LiZrPdTl in F4̄3m
functional: r2SCAN meta-GGA
volume: 17.5 Å³/atom

Sc₃Ni₈Al in R3m
functional: r2SCAN meta-GGA
volume: 13.0 Å³/atom

Cd5O4(OH)2 in P-3m1
functional: r2SCAN+rVV10
volume: 11.8 Å³/atom

La₂AgIn in Pmm2
functional: r2SCAN meta-GGA
volume: 28.6 Å³/atom

MnRhIrPt in Pmmm
functional: r2SCAN meta-GGA
volume: 14.2 Å³/atom

La₂NiPd₃Ge₄ in P4̄m2
functional: r2SCAN meta-GGA
volume: 19.0 Å³/atom

Sc₂RuC₂ in P4/mbm
functional: r2SCAN meta-GGA
volume: 11.4 Å³/atom

Mg₄CoZn in I4/mcm
functional: r2SCAN meta-GGA
volume: 18.6 Å³/atom

Rb2MnVS4 in Fddd
functional: r2SCAN+rVV10
volume: 27.2 Å³/atom

Ti4Nb3 in I4/mmm
functional: r2SCAN meta-GGA
volume: 17.7 Å³/atom

CaU2O7 in R-3m
functional: r2SCAN meta-GGA
volume: 12.8 Å³/atom

NbAu₈ in I4/mmm
functional: r2SCAN meta-GGA
volume: 17.8 Å³/atom

RbNa2Ge17 in Fd-3m
functional: r2SCAN meta-GGA
volume: 23.4 Å³/atom
measured: volume 23.21 Å³/atom (diffraction)

Cs₃KCdCl₆ in R3̄c
functional: r2SCAN+rVV10
volume: 33.4 Å³/atom

SrPaO₂N in I4/mcm
functional: r2SCAN meta-GGA
volume: 16.0 Å³/atom

Nb₂PdSe₄S₂ in C2/m
functional: r2SCAN+rVV10
volume: 21.5 Å³/atom

HfZrCoNi in Amm2
functional: r2SCAN meta-GGA
volume: 16.1 Å³/atom

K₂AuAsI₆ in R3
functional: r2SCAN+rVV10
volume: 38.5 Å³/atom

SrCuAs₂ in I4/mmm
functional: r2SCAN meta-GGA
volume: 21.6 Å³/atom

Ti4InAlC2 in P-6m2
functional: r2SCAN meta-GGA
volume: 14.4 Å³/atom

Ti6CuZn in P4/mmm
functional: r2SCAN meta-GGA
volume: 15.9 Å³/atom

V3SBr6Cl in Cm
functional: r2SCAN+U+rVV10
volume: 24.9 Å³/atom

RaNp(PO₄)₂ in C2/c
functional: r2SCAN meta-GGA
volume: 13.6 Å³/atom

BaAg₃In₄ in P4/mmm
functional: r2SCAN meta-GGA
volume: 25.8 Å³/atom